DFT-PBEsol gives a K-on-Mo substitution (K_Mo) in AlB2-type MoB2 (site fraction 1/8) a lattice parameter along the a axis of 3.056 Å, a lattice parameter c of 3.291 Å, an average of the 12 shortest interatomic distances from the doping site of 2.455 Å and an atomic volume change ΔΩ/Ω_0 of 2.909 %.
In experiments on TcSi (P213), a = 4.755 Å. DFT (r2SCAN) predicts that FeSi-type TcSi has a lattice parameter along the a axis of 4.745 Å.
Measurements on ThPtIn (P-62m) find a = 7.535 Å (Fe2P type, along a). DFT (r2SCAN) predicts that hexagonal ThPtIn (space group #189) has a lattice parameter along the a axis of 7.594 Å, a lattice parameter c of 4.196 Å, a ρ of 12.88 g cm⁻³, a mean nearest-neighbour (NN) spacing of 2.934 Å and a shortest nearest-neighbor distance of 2.815 Å.
DFT-PBEsol gives a Cd-on-In substitution (Cd_In) in rhombohedral ordered In0.5Al0.5Sb (space group #160) (-1% (0001) biaxial strain ({111} of the parent cubic lattice), 1 out of 7 replaced) a lattice parameter along the a axis of 4.440 Å, a lattice parameter c of 22.17 Å, an average of the 4 shortest interatomic distances from the doping site of 2.755 Å and an atomic volume change ΔΩ/Ω_0 of 0.407 %.
DFT (r2SCAN) predicts that a P-on-Se substitution (P_Se) in tetragonal Co3Se4 (space group #141) (site fraction 1/16) has a lattice parameter along the a axis of 6.894 Å, a lattice parameter c of 9.764 Å, an average of the 4 shortest interatomic distances from the doping site of 2.226 Å and an atomic volume change ΔΩ/Ω_0 of -1.088 %.
DFT (r2SCAN) gives MgIrRhAl (space group F-43m) a lattice parameter along the a axis of 6.051 Å.
DFT (r2SCAN) gives P substituting for Se (next to 4 Hg) in MgHg3Se2Te2 (space group Pmm2) (1 in 8) a lattice parameter along the a axis of 4.473 Å, a cell parameter along the b axis of 4.444 Å, a lattice parameter c of 12.63 Å, an average of the 4 shortest interatomic distances from the doping site of 2.468 Å and an atomic volume change ΔΩ/Ω_0 of -1.191 %.
hybrid DFT (HSE06) predicts that trigonal Zn8S5SeTe2 (space group #156) has a lattice parameter along the a axis of 3.989 Å and a lattice parameter c of 26.12 Å.